Simulation summary

Ca2MoWO8 (P2/c), 2 + 2 superlattice | PET-OMat-S (machine-learned potential) | atomic volume: 14 Å^3/atom
cubic Pb3SnO (Pm-3m) | r²SCAN | electronic DOS in a window of about ±0.4 eV centered on the Fermi energy: 0.288 states/eV per atom
Y2InGaC2O2 (P3m1), 1 + 1 superlattice | GGA-PBEsol | atomic volume: 14 Å^3/atom
monoclinic HfTiV6 (P21/m), 2/2 superlattice | r2SCAN+D3(BJ) | atomic volume: 15 Å^3/atom
fluorite-type PtIn2 | SevenNet-l3i5 (machine-learned potential) | atomic volume: 23 Å^3/atom [observed: volume = 21.48 Å³/atom (diffraction)]
Zr2Rh (I4/mmm) | WC | electronic DOS in a window of about ±0.4 eV centered on the Fermi energy: 0.845 states/eV per atom
rhombohedral Cu2SiGeAs2Te2 (R3m), 1/1 superlattice | r²SCAN | calculated density: 5.479 g cm⁻³ | avg. NN distance r_NN: 2.429 angstrom | a-axis length: 4.073 angstrom | c: 40.04 angstrom | average nearest-neighbor distance around Ge (CN = 4): 2.561 angstrom | average nearest-neighbor distance around Si (CN = 4): 2.517 angstrom
orthorhombic Ag2O3 (Fdd2) | optB88-vdW (remark: doubtful: it includes the strain energy of another functional's geometry) | formation energy from the elements: -0.2 eV per atom [observed: formation enthalpy = 33.9 kJ/mol (298 K)]